## ordered Ge1.5Si1.5N4 [P-6], neutral Ge vacancy, 28-atom cell
DFT-PBEsol results
mean outward shift of the defect site's first shell of neighbours: 0.025 Å
largest shift of a host atom: 0.185 Å

## CuPdSi4 [R-3m]
PET-OMat-S (machine-learned potential) results
formation energy: -0.02 eV per atom

## ordered Hf0.25Zr0.5Ti0.25O2 [P-42m], neutral Ti self-interstitial, 24-atom cell
DFT-PBEsol results
largest shift of a host atom: 0.118 Å

## ordered Zr0.5Ti0.5N [R-3m]
optB88-vdW results
density of states within about 0.4 eV of the Fermi level: 0.418 states/eV per atom

## Cu3InY4 [Im-3m]
SevenNet-l3i5 (machine-learned potential) results
bulk modulus: 68 GPa

## NbTaO5 [P2_1/m], (010) surface, 7.7 Å film
r²SCAN+D3(BJ)-ATM results
electron affinity: 3.80 eV

## Ta2VC3 [P-3m1], (10-10) surface, 5.4 Å film
DFT-PBE results
surface energy: 3.19 J/m²

## SnSSe [P2_1/m], free-standing 2D crystal, 1 layer
DFT (LDA) results
calculated band gap: 0.80 eV
experimental value: SnSSe (alloy, P-3m1): band gap 1.59 eV (nanostructure, diffuse reflectance)